{"compound": "marcasite-type FeSe2", "method": "r2SCAN+rVV10", "G_iso [GPa]": 105, "aggregate Young's modulus [GPa]": 248, "effective isotropic Poisson ratio": 0.183, "elastic constant C11 [GPa]": 254, "elastic constant C12 [GPa]": 44.9, "elastic constant C13 [GPa]": 86.6}
{"compound": "NaCl-type YbS", "method": "revTPSS", "V/N [A^3/atom]": 21, "observed": "volume 22.87 Å³/atom (diffraction)"}
{"compound": "columbite MnNb2O6", "method": "HSE06+D3", "remark": "D3 may have made this false", "calculated direct gap Eg^dir [eV]": 3.74}
{"compound": "monazite EuPO4", "method": "r2SCAN0", "elastic constant C33 [GPa]": 210, "elastic constant C44 [GPa]": 63.4, "elastic constant C66 [GPa]": 59.0}
{"compound": "barite (BaSO4)", "system": "at the r²SCAN equilibrium geometry", "method": "AFQMC, under hydrostatic pressure", "remark": "in a supercell of 24 atoms, carried to the infinite crystal by the RPA", "bulk modulus B [GPa]": 60, "observed": "bulk modulus 54.5 GPa (barite, adiabatic)"}
{"compound": "InBr3", "space_group": "C2/m", "method": "MS2", "V/N [A^3/atom]": 34, "observed": "volume 30.33 Å³/atom (diffraction)"}
{"compound": "CuCd(SeO3)2", "space_group": "P21/c", "method": "LDA", "Cu spin moment [μ_B]": 0.57}
{"compound": "CdI2-type VCl2", "space_group": "P-3m1", "method": "r2SCAN-L", "V/N [A^3/atom]": 22}
{"compound": "perovskite KZnF3", "space_group": "Pm-3m", "method": "r2SCAN", "V/N [A^3/atom]": 13, "observed": "volume 13.29 Å³/atom (diffraction)"}
{"compound": "rock-salt YN", "space_group": "Fm-3m", "method": "B3LYP", "calculated Eg [eV]": 1.6, "observed": "band gap 1.5 eV"}
{"compound": "C16 Zr2Ni", "method": "revTPSS", "G_iso [GPa]": 26.2, "aggregate Young's modulus [GPa]": 73.8, "effective isotropic Poisson ratio": 0.406, "elastic constant C11 [GPa]": 178, "elastic constant C12 [GPa]": 135, "elastic constant C13 [GPa]": 93.6, "observed": "C11 154.77 GPa (single crystal, 293 K), C12 128.2 GPa (single crystal, 293 K), C13 85.7 GPa (single crystal, 293 K); Zr2Ni (I4/mcm): Young's modulus 76.82 GPa (polycrystal, film, nanoindentation)"}
{"compound": "half-Heusler LiCdP", "method": "r2SCAN", "energy of cohesion [eV per atom]": 2.59}